Computed values

SrRb$_2$O$_2$ (Pbcn, no. 60); hybrid DFT (HSE06); calculated minimum vertical gap between the valence and conduction bands: 2.95 eV; calculated band gap in the presence of spin-orbit coupling: 2.94 eV; calculated density: 3.97 g/cm^3
Mn$_4$SiB$_4$ (Immm, no. 71); DFT (r2SCAN) (remark: the magnetic order is undecided); net magnetic moment μ: 0.53 Bohr magnetons per atom
Ta$_2$Se (P4/nmm, no. 129); r²SCAN+D4; cell volume per atom: 19.1 Å³/atom [experiment: volume = 18.67 Å³/atom (diffraction)]
Cu$_4$YLa (C2/m, no. 12); DFT (r2SCAN); cell volume per atom: 19.2 Å³/atom
V$_4$RbO$_{10}$ (Cmcm, no. 63), (001) facet; DFT (r2SCAN); surface energy γ: 0.23 J/m²
TaTe$_2$ (I4/mmm, no. 139); DFT (r2SCAN) (remark: the magnetic order is undecided); net magnetic moment μ: 0.12 Bohr magnetons per atom
AlCa$_3$NaAs$_2$Se$_2$ (P2/m, no. 10); r²SCAN+rVV10, harmonic; lowest zone-center optical phonon frequency from r2SCAN (imaginary modes shown as negative): 63 cm^-1; highest zone-centre mode frequency from r²SCAN, neglecting LO–TO splitting: 363 cm^-1; lowest wavenumber of the cell-doubling phonons calculated with r2SCAN (negative if imaginary): 36 cm^-1; largest-magnitude imaginary frequency in the r2SCAN phonon spectrum (shown as negative, 0 if none): 0 cm^-1; maximum phonon wavenumber at the r2SCAN level: 370 cm^-1; r²SCAN mean phonon frequency: 172 cm^-1
tetragonal BiOCl (P4/nmm); r²SCAN+rVV10; cell volume per atom: 18.6 Å³/atom [experiment: volume = 18.52 Å³/atom (diffraction)]